With PBEsol, we obtain for orthorhombic TaNbP2 (space group Imm2) (Imm2 ordered phase, 17% dissimilar pairs) a theoretical band gap of 0.00 eV.

When unstrained GaN (P63mc) is measured, the highest zone-centre phonon is 692 cm⁻¹ (300 K, inelastic x-ray scattering). Calculations on wurtzite gallium mononitride (space group P6_3mc) (under uniaxial strain of +2% in the [1-100] direction) with PBE (remark: without LO-TO splitting) yield a top optical phonon of 648 cm-1.

Calculations on cubic Ca2GaVO6 (space group Fm-3m) with r2SCAN yield a net moment of 0.00 μB/atom.

Calculations on rhombohedral SnSiGeC (space group R3m) with WC yield a density of states at the Fermi level of 0.041 states/eV per atom.

Calculations on MgHgSeTe (space group P3m1) (on the lattice of CdHgSeTe) with PBEsol (remark: without LO-TO splitting) yield a top optical phonon of 270 cm-1.

When MoB2 (phase not stated) is measured, the density is 7.78 g/cm³ (X-ray density). Calculations on hexagonal molybdenum diboride (MoB2) (space group P6_3/mmc) with PBEsol yield a lattice constant a of 2.904 Å, a lattice constant c of 7.696 Å, a density of 6.946 g/cm³, a mean distance to the nearest neighbour of 1.943 Å, a shortest distance from Mo to its first shell of neighbours of 2.242 Å and a longest distance from Mo to its first shell of neighbours of 2.322 Å.

Calculations on ZrMoPt4Si6 (space group Pm) (+1.5% uniaxial strain along [001], other dimensions held) with PBEsol yield a density of states within about 0.4 eV of the Fermi level of 0.290 states/eV per atom, an energy relative to the unstrained cell of 3.115 meV/atom and a uniaxial stress, positive in tension of 4.299 GPa.

With LDA, we obtain for hexagonal In2AsBr (space group P-6m2) (remark: doubtful: the gap is so narrow that the bands may be inverted) a mean electron mass of 0.47 m_e.

Calculations on FeRh2Pd (space group P4mm) with LDA (VWN) yield a net moment of 0.72 μB/atom.

Calculations on cubic CuZr (space group Pm-3m) (under uniaxial strain of +0.5% in the [110] direction) with PBE+rVV10L yield a density of states within about 0.2 eV of the Fermi level of 1.359 states/eV per atom and a mean Fermi velocity of 2.975 10⁵ m/s.

With r²SCAN+rVV10, we obtain for monoclinic In2SeS (space group Pm) (Pm ordered phase, 61% dissimilar pairs) a theoretical band gap of 0.91 eV.

Measurements on GaAl3N4 (alloy, P63mc) find a band gap of 5.2 eV (film, doped, 295 K, photoluminescence). With GLLB-SC, we obtain for monoclinic GaAl3N4 (space group Cm) ((001) biaxial strain, ε∥ = -2.25%, ε⊥ = 0) a theoretical band gap of 5.87 eV.